First-principles data

Q: What does LDA give for Co3Ti5 [#123] (remark: doubtful: it includes the strain energy of another functional's geometry)?
A: The enthalpy of formation is -0.32 eV/atom.

Task: estimate the PET-MAD-S 1.6 (machine-learned potential) result for Al3B3N5Sb [#8] (remark: doubtful: it includes the strain energy of another functional's geometry).
Answer: enthalpy of formation -0.62 eV/atom

Q: What does PET-MAD-S 1.6 (machine-learned potential) give for AgCuMg3RhY3 [#174]?
A: The enthalpy of formation is -0.42 eV/atom.

Task: estimate the r²SCAN result for C7Ge2Si3 [#38] (remark: doubtful: it includes the strain energy of another functional's geometry).
Answer: enthalpy of formation 0.95 eV/atom

Task: estimate the r²SCAN result for Ge3Hf2Pd2Si [#38].
Answer: enthalpy of formation -0.42 eV/atom

Q: What does MACE-MPA-0 (machine-learned potential) give for BaIrO6Pt [#149]?
A: The enthalpy of formation is -1.34 eV/atom.

Task: estimate the r²SCAN+D3(BJ) result for ordered TiI1.5Br1.5 [#38].
Answer: enthalpy of formation -1.42 eV/atom

Q: What does r²SCAN+SOC give for In5Lu3 [#65]?
A: The enthalpy of formation is -0.47 eV/atom.

Task: estimate the PBEsol result for quaternary Heusler CrFeCoGe [F-43m].
Answer: enthalpy of formation -0.12 eV/atom

Q: What does r²SCAN give for CoTi2Zn [#123]?
A: The enthalpy of formation is -0.23 eV/atom.

Task: estimate the r²SCAN result for Co4FeNi [#191].
Answer: enthalpy of formation 0.03 eV/atom

Task: estimate the PET-OMat-S (machine-learned potential) result for Ba4PbBr10 [I4/m].
Answer: enthalpy of formation -2.11 eV/atom

Q: What does HSE06 give for Al3Ga2N3P2 [#160] (remark: doubtful: it includes the strain energy of another functional's geometry)?
A: The enthalpy of formation is -0.64 eV/atom.

Q: What does r²SCAN+rVV10 give for ClH2La [#166]?
A: The enthalpy of formation is -1.45 eV/atom.

Q: What does BLYP+D3(BJ) give for MgZn6Se5Te2 [R3m] (remark: doubtful: it includes the strain energy of another functional's geometry)?
A: The enthalpy of formation is -0.58 eV/atom.

Q: What does r²SCAN give for Pb2CdSnSe4 [P3m1]?
A: The enthalpy of formation is -0.47 eV/atom.

Q: What does OFR2 give for Cr5TiTl2 [#115]?
A: The enthalpy of formation is 0.54 eV/atom.

Q: What does SCAN+rVV10 give for CuNbRu2 [#123]?
A: The enthalpy of formation is -0.12 eV/atom.

Q: What does AM05 give for TlAlW2O8 [P-3m1]?
A: The enthalpy of formation is -2.18 eV/atom.

Task: estimate the PET-MAD-S 1.6 (machine-learned potential) result for GeSc2Se [#63].
Answer: enthalpy of formation -1.39 eV/atom

Task: estimate the rVV10 result for BeCd3Mg2Se6 [#156] (remark: doubtful: it includes the strain energy of another functional's geometry).
Answer: enthalpy of formation -0.77 eV/atom

Task: estimate the RPA@r²SCAN result for Ni2Si [#225] (remark: doubtful: it includes the strain energy of another functional's geometry).
Answer: enthalpy of formation -0.27 eV/atom
In the lab, Ni2Si (Pnma) shows a formation enthalpy of -141 kJ/mol, or -0.486 eV/atom (thermochemical value of Oelsen and Samson-Himmelstjerna).

Task: estimate the AM05 result for FeGe2Mg6 [#189].
Answer: enthalpy of formation 0.00 eV/atom

Task: estimate the r²SCAN+rVV10+SOC result for As2CdPb [#122].
Answer: enthalpy of formation -0.01 eV/atom

Task: estimate the rVV10 result for Br2I4K2Nb [#139] (remark: doubtful: it includes the strain energy of another functional's geometry).
Answer: enthalpy of formation -1.32 eV/atom

Q: What does PBEsol give for Ga4Sb2SnTe [#42] (Fmm2 ordering)?
A: The enthalpy of formation is -0.10 eV/atom.

Q: What does r²SCAN+D3(BJ)-ATM give for Ge4Pt2Ta3Zr [#2] (remark: doubtful: it includes the strain energy of another functional's geometry)?
A: The enthalpy of formation is -0.47 eV/atom.

Task: estimate the PBEsol result for CuFe2IO6 [#146] (remark: not the ground state).
Answer: enthalpy of formation -0.69 eV/atom

Task: estimate the HSE06 result for Co7Hf [#187] (remark: doubtful: it relaxed to a cell whose proportions differ from the given one's by over 8%).
Answer: enthalpy of formation -0.06 eV/atom

Task: estimate the SevenNet-l3i5 (machine-learned potential) result for MoPt2Se8V [#10] (remark: doubtful: it includes the strain energy of another functional's geometry).
Answer: enthalpy of formation -0.40 eV/atom

Task: estimate the PBEsol result for Al2In4N3Sb3 [#156].
Answer: enthalpy of formation -0.05 eV/atom

Task: estimate the WC result for Al5As6BiIn2 [#160] (remark: doubtful: it includes the strain energy of another functional's geometry).
Answer: enthalpy of formation -0.29 eV/atom